Calculated properties

rigid-ion Morse (force field) gives orthorhombic Ti2SrBaO6 [Amm2, no. 38] (+1.2% biaxial strain in the (001) plane) (remark: doubtful) a volume of 12.7 Å³/atom.
DFT-PBEsol predicts that BaAl2RuO6 [P21/m] has a density of states within about 0.4 eV of the Fermi level of 0.348 states/eV per atom and a spin polarisation near the Fermi level of 41.27 %.
When Si3N4 (c (cubic), Fd-3m) is measured, the band gap is 4.8 eV. DFT-PBE gives β-Si3N4 a calculated smallest direct gap of 4.446 eV.
GFN1-xTB (tight binding) predicts that BN [P-6m2] (-0.5% uniaxial strain along [11-20]) has a lowest optical phonon at the zone centre (negative if imaginary) of 11.34 cm⁻¹.
In the lab, PdTe2 (P-3m1) shows a volume of 23.90 Å³/atom (113 K, diffraction). WC predicts that trigonal PdTe2 [P-3m1, no. 164] has a volume of 24.1 Å³/atom.
DFT-PBE gives NaLiNb2O6 [R3] (-1.6% biaxial strain in the (11-20) plane) a calculated band gap of 3.12 eV.
HSE06+D3(BJ) predicts that monoclinic ZnMgSi2O6 [C2/c, no. 15] (+2.25% shear strain between [100] and [010]) (remark: doubtful: the cell may not be fully relaxed) has a calculated band gap of 5.97 eV.
Experimentally, BaZr0.5Sn0.5O3 (alloy, Pm-3m) has a band gap of 4.2 eV (UV-vis diffuse reflectance at room temperature). DFT-PBEsol gives tetragonal SnZrBa2O6 [P4/mmm, no. 123] a calculated smallest direct gap of 3.495 eV.
DFT-PBE predicts that monoclinic BiIn2HgMg2 [Pm, no. 6] has a calculated band gap of 0.00 eV.
PBE+D3(BJ) gives monoclinic W4S5Se3 [Cm, no. 8] (+1% uniaxial strain along [001], other dimensions held) a hole mass (harmonic mean over directions) of 0.693 m_e, an energy relative to the unstrained cell of 1.220 meV/atom and a uniaxial stress, positive in tension of 2.252 GPa.
As measured, Ni (Fm-3m) has a saturation moment per atom of 0.6 μB (bulk value). DFT (LDA) predicts that face-centered cubic Ni has a net moment of 0.63 μB/atom.
revPBE gives SrSnS3 [Amm2] a volume of 26.2 Å³/atom.
PW91 gives rhombohedral NiAgPBr [R3m, no. 160] (at 4.5 GPa) a density of states within about 0.2 eV of the Fermi level of 0.657 states/eV per atom and a mean Fermi velocity of 3.040 10⁵ m/s.
DFT-r2SCAN gives orthorhombic ZnHg2Te3 [Imm2, no. 44] (+1.5% biaxial strain in the (010) plane) an energy relative to the unstrained cell of 3.421 meV/atom and a mean in-plane stress, positive in tension of 1.097 GPa.
DFT-PBE predicts that tetragonal TaSbO5 [I4mm, no. 107] (at 10 GPa) has a volume of 17.5 Å³/atom.
PBE+U gives Ca3Os2MnO9 [Cmcm] a net moment of 0.00 μB/atom.